Calculated properties

hexagonal Sr₃AsP₂ (space group P6̄2m) / r2SCAN's bands fitted to HSE06's (with spin-orbit coupling) / band gap of the bands used, in HSE06 with spin-orbit coupling 1.01 eV
tetragonal Tl₂SeCl₄ (space group P4/mmm), (100) slab / r2SCAN meta-GGA / surface energy 0.12 J/m²
NiMnIn2O6 (space group P21/c) / r2SCAN+rVV10 (remark: the magnetic order is undecided) / largest atomic moment 2.54 μB / magnetisation 0.00 T / lead of parallel spins over the best other order 0.0 meV per magnetic atom [experiment: ordered moment = 3 μB (for Mn, 1.5 K, neutron powder diffraction)]
tetragonal Bi₃Ba₅O (space group I4/mcm) / r2SCAN+rVV10 / formation energy -1.59 eV per atom
cubic AlY₃O (space group Pm3̄m) / r2SCAN+U / density 4.89 g/cm³ / energy above competing phases 12 meV/atom / states at Fermi level 0.57 per eV per atom
tetragonal Au₅Pt₄ (space group I4/mmm) / the Boltzmann equation for a metal (r2SCAN, scaled by Ziman's formula, with PBEsol's spin-orbit correction) / phonon-limited resistivity at 77 K by Ziman's formula in r2SCAN, with any correction for spin-orbit coupling 1.61 μΩ cm
trigonal In₃Co₂La₉ (space group P3̄m1) / r2SCAN meta-GGA / shear modulus 21 GPa / Young's modulus 54 GPa
monoclinic InHg₂AgS₄ (space group Cm) / r2SCAN meta-GGA / net magnetic moment 0.00 μB per atom
SbTe2Se6 (space group P-31m) / r2SCAN+rVV10 / shear modulus 15 GPa / Young's modulus 39 GPa
RbCuO (space group I4/mmm) / r2SCAN+rVV10 / density 4.30 g/cm³ / energy above competing phases -55 meV/atom / cohesive energy 3.68 eV/atom
ScIn3S6 (space group R3) / r2SCAN meta-GGA / bulk modulus 84 GPa
orthorhombic Cr₂BaO₄ (space group Pmmn), temperature: 300 / Boltzmann equation in PET-OMat, on a structure that the potential relaxed and DFT didn't (remark: without scattering by spins) / lattice thermal conductivity along b at 300 K by the Boltzmann equation in a learned potential 5.31 W/(m K) / lattice thermal conductivity along c at 300 K by the Boltzmann equation in a learned potential 16.98 W/(m K)
monoclinic SnAg₂Ba₂ (space group C2/c) / r2SCAN meta-GGA / density 6.53 g/cm³ / energy above competing phases 25 meV/atom / cohesive energy 3.09 eV/atom / states at Fermi level 0.10 per eV per atom
Sr2AsCl (space group R-3m), (10-17) surface / r2SCAN+rVV10 / surface energy 0.53 J/m²
Ruddlesden–Popper Zr₂Ba₃O₇ / r2SCAN+rVV10 / largest acousto-optic figure of merit for longitudinal sound 1.14 10⁻¹⁵ s³/kg / largest Brillouin figure n⁷p²/ρv 44.6 10⁻⁹ m² s/kg / change of the mean refractive index with pressure 1.49 10⁻³ per GPa / largest stress-optic coefficient 3.49 per TPa
monoclinic Hg₂SiF₅ (space group Cm) / r2SCAN+rVV10 / plasma frequency along b 0.29 eV / plasma frequency along c 1.68 eV / highest plasma frequency of any direction 6.03 eV
trigonal Be₂Ni₃Si (space group P3̄m1) / r2SCAN+rVV10 / volume 9.4 Å³ per atom
Nd2BiO2 (space group I4/mmm) / DFT (PBEsol) / density 8.06 g/cm³ / energy above competing phases -88 meV/atom / states at Fermi level 0.14 per eV per atom
WC-type zirconium monotelluride / r2SCAN+rVV10 / volume 24.0 Å³ per atom [experiment: volume = 23.68 Å³/atom (diffraction)]
orthorhombic tin selenide (space group Pnma) / HSE06+D3 / volume 25.2 Å³ per atom [experiment: SnSe (Fm-3m): volume = 27.27 Å³/atom (diffraction)]
tetragonal Al₂GaTa (space group I4/mmm) / r2SCAN meta-GGA / net magnetic moment 0.00 μB per atom
hexagonal ReTaSi (space group P6̄2m) / the Boltzmann equation for a metal (r2SCAN, scaled by Ziman's formula, with PBEsol's spin-orbit correction) / phonon-limited resistivity at 77 K by Ziman's formula 28.55 μΩ cm
tetragonal CrFeMgO₄ (space group P4₁22) / r2SCAN+U / net magnetic moment 0.29 μB per atom
orthorhombic Sc₃SbTe₂ (space group Immm) / Eliashberg theory (on r2SCAN's linear response, with PBEsol's spin-orbit correction) / Sommerfeld coefficient γ in r2SCAN, with any correction for spin-orbit coupling 12.36 mJ/(mol K²) / superconducting temperature by anisotropic Eliashberg theory in r2SCAN, with any correction for spin-orbit coupling 0.2 K / electron-phonon coupling λ 0.38 / superconducting temperature by isotropic Eliashberg theory 0.2 K / London penetration depth without defects in r2SCAN, with any correction for spin-orbit coupling 56 nm / coherence length without defects 2859 nm
Mg2GaSbN4 (space group Pc), temperature: 300, grain: 20 / Boltzmann equation in r2SCAN / mean lattice thermal conductivity at 300 K by the Boltzmann equation in r2SCAN 49.97 W/(m K) / lattice thermal conductivity in its worst direction at 300 K by the Boltzmann equation in r2SCAN 47.79 W/(m K) / ratio of the best direction's lattice thermal conductivity to the worst's at 300 K by the Boltzmann equation in r2SCAN 1.11 / mean width of the phonons, as a share of their frequency, at 300 K by the Boltzmann equation in r2SCAN 0.45 % / share of the lattice thermal conductivity that is tunnelling between modes at 300 K by the Boltzmann equation in r2SCAN 0.27 % / mean lattice thermal conductivity in r2SCAN at 300 K in grains of 20 nm 6.49 W/(m K)
hexagonal ZnYGe (space group P6₃/mmc) / r2SCAN meta-GGA / density 6.24 g/cm³ / energy above competing phases -68 meV/atom / cohesive energy 3.93 eV/atom / states at Fermi level 0.18 per eV per atom
rhombohedral Sc₄SiTe₃ (space group R3̄m) / r2SCAN meta-GGA / formation energy -1.18 eV per atom
cubic Ga₃Na₃Te₂O₁₂ (space group Ia3̄d), (100) slab / r2SCAN meta-GGA (remark: may be polar) / surface energy 1.58 J/m²
rhombohedral Ge₃Te₄ (space group R3̄m) / Boltzmann equation in r2SCAN+rVV10 / share of the lattice thermal conductivity that is tunnelling between modes at 300 K by the Boltzmann equation in r2SCAN 9.00 % / mean width of the phonons, as a share of their frequency, in r2SCAN at 300 K 2.6 %
monoclinic Ti₄CaSr₃O₁₂ (space group C2), (201̄) slab / r2SCAN meta-GGA / surface energy 1.17 J/m²
trigonal In₂Mg₂Se₄S (space group P3̄m1) / r2SCAN meta-GGA / formation energy -1.06 eV per atom
orthorhombic Bi₂TeSe₂ (space group Pnma), (100) slab / r2SCAN+rVV10 / ionization potential 5.44 eV